Simulation summary

AM05 gives fcc Co a density of electronic states g(E) within roughly 0.2 eV on either side of the Fermi level of 1.115 states/eV per atom, a ⟨vF⟩ of 3.806 10⁵ m/s, a spin polarization near the Fermi level of -72.38 % and a highest spin magnetic moment among all atomic sites of 1.652 μ_B. In experiments on Co (cubic close-packed (fcc), nanocrystalline, Fm-3m), the ordered moment is 1.8 μB (film, 21.6 nm, for Co, 300 K, SQUID magnetometry).
PBE gives trigonal Mo2Ru2NiSi4 in #156 a density of electronic states g(E) within roughly 0.2 eV on either side of the Fermi level of 0.660 states/eV per atom.
PBEsol gives monoclinic CoPd3GeSi3 in #6 a density of electronic states g(E) within roughly 0.2 eV on either side of the Fermi level of 0.284 states/eV per atom.
r2SCAN predicts that tetragonal LaC2 in I4/mmm has a density of electronic states g(E) within roughly 0.2 eV on either side of the Fermi level of 0.325 states/eV per atom and a ⟨vF⟩ of 7.486 10⁵ m/s.
r2SCAN+rVV10 gives orthorhombic ZrTi2Si2Ge in #65 (under an applied pressure of 15 GPa) a density of electronic states g(E) within roughly 0.2 eV on either side of the Fermi level of 0.453 states/eV per atom.
LAK predicts that CoP in Pnma has a density of electronic states g(E) within roughly 0.2 eV on either side of the Fermi level of 0.491 states/eV per atom.
PBEsol predicts that hexagonal ScZn2Te3F in #187 has a density of electronic states g(E) within roughly 0.2 eV on either side of the Fermi level of 0.150 states/eV per atom.
WC gives NbW6 in C2/m (+3% biaxial strain in the (001) plane, other dimensions held) a density of electronic states g(E) within roughly 0.2 eV on either side of the Fermi level of 0.390 states/eV per atom.